r2SCAN meta-GGA gives Ti5WSb2 [P-4m2] a cell volume per atom of 17.2 Å3/atom.
PET-MAD-S 1.6 (machine-learned potential) predicts that ordered Sn0.5Si2.5P4 [Pm] (remark: doubtful: the cells may differ in a second way, such as a distortion that only some of them made, so their differences needn't come from the stated change) has a cell volume per atom of 22.8 Å3/atom.
r2SCAN meta-GGA predicts that NiPtSb2 [P-3m1] has a cell volume per atom of 19.0 Å3/atom.
HISS gives GeSe2 [Pbcn] a cell volume per atom of 24.4 Å3/atom.
DFT (PBEsol) predicts that LiSr2AuO4 [P4/mmm] has a cell volume per atom of 13.7 Å3/atom.
r2SCAN meta-GGA gives HfPdAgAl [F-43m] a cell volume per atom of 16.9 Å3/atom.
TM predicts that ordered Si0.5Sn0.5 [Amm2] has a cell volume per atom of 26.5 Å3/atom.
MACE-MPA-0 (machine-learned potential) gives CuZn2AlTe4 [I-42m] a cell volume per atom of 29.1 Å3/atom.
SOGGA predicts that SnGe4C [I-4m2] (at p = 2 GPa) has a cell volume per atom of 19.7 Å3/atom.
DFT (PBEsol) gives ordered Cd0.5Hg0.5TlCl [P-4m2] a cell volume per atom of 27.8 Å3/atom.
DFT-LDA predicts that TlBiSTe [R3m] has a cell volume per atom of 29.1 Å3/atom.
DFT (PBEsol) gives ordered Mg0.4Zn0.6S [Imm2] a cell volume per atom of 20.5 Å3/atom.
HSE06+D3(BJ) predicts that ordered SnS1.5Te0.25Se0.25 [Pm] has a cell volume per atom of 23.4 Å3/atom.
r2SCAN+D3(BJ) gives ZnAgCu [P3m1] a cell volume per atom of 14.0 Å3/atom.
PBEsol+D3 gives GeF4 [I-43m] a cell volume per atom of 15.8 Å3/atom. Experimentally, GeF4 (I-43m) has a volume of 16.50 Å³/atom (diffraction).
PET-OMat-S (machine-learned potential) gives ordered Ba0.5Sr0.5In0.25Ga0.75Al [I4mm] a cell volume per atom of 28.2 Å3/atom.
GAM gives Mn3Co [Pm-3m] (remark: doubtful: a missing or small moment may come from starting with too little spin, or none) a cell volume per atom of 10.4 Å3/atom.
DFT (PBEsol) predicts that ordered In0.25Ga0.75Sb [Amm2] has a cell volume per atom of 30.1 Å3/atom.
r2SCAN+rVV10 gives PtNi3O6 [R3] (+2% (0001) biaxial strain) a cell volume per atom of 9.8 Å3/atom.
MACE-MPA-0 (machine-learned potential) gives MoPt6Zn [P4/mmm] a cell volume per atom of 15.4 Å3/atom.
SOGGA11 predicts that Sc3FeO [Pm-3m] (-1% (111) biaxial strain) has a cell volume per atom of 16.7 Å3/atom.
DFT (PBEsol) predicts that Ga3AlPN3 [Pm] (uniaxially strained by -1.6% along [100]) has a cell volume per atom of 12.9 Å3/atom.
DFT (PBEsol) gives hexagonal Mn3Sn a cell volume per atom of 13.2 Å3/atom. Experiment gives it a volume of 15.77 Å³/atom (diffraction).
optPBE-vdW predicts that CsCl-type KH (-1.2% (001) biaxial strain) has a cell volume per atom of 19.0 Å3/atom. Measurements on unstrained KH (Fm-3m) find a volume of 23.15 Å³/atom (diffraction).
r2SCAN meta-GGA gives CuAuSb4 [Fdd2] a cell volume per atom of 24.8 Å3/atom.
r2SCAN-L predicts that AlVO4 [F-43m] has a cell volume per atom of 21.0 Å3/atom.
HSE06 hybrid DFT predicts that Sc4YAl3N8 [R3m] has a cell volume per atom of 10.5 Å3/atom.
PET-OMAD-S (machine-learned potential) predicts that CuAgCdSiS2Te2 [C2] has a cell volume per atom of 24.2 Å3/atom.
MS0 gives Ti3RuCoCu [P4mm] a cell volume per atom of 13.8 Å3/atom.
HSE06 hybrid DFT gives ZnSn2 [Fm-3m] a cell volume per atom of 25.3 Å3/atom.
MACE-MPA-0 (machine-learned potential) predicts that Cu2CdSiTe3Se [Cm] has a cell volume per atom of 27.5 Å3/atom.
r2SCAN meta-GGA gives LaIn [Cmcm] a cell volume per atom of 33.3 Å3/atom.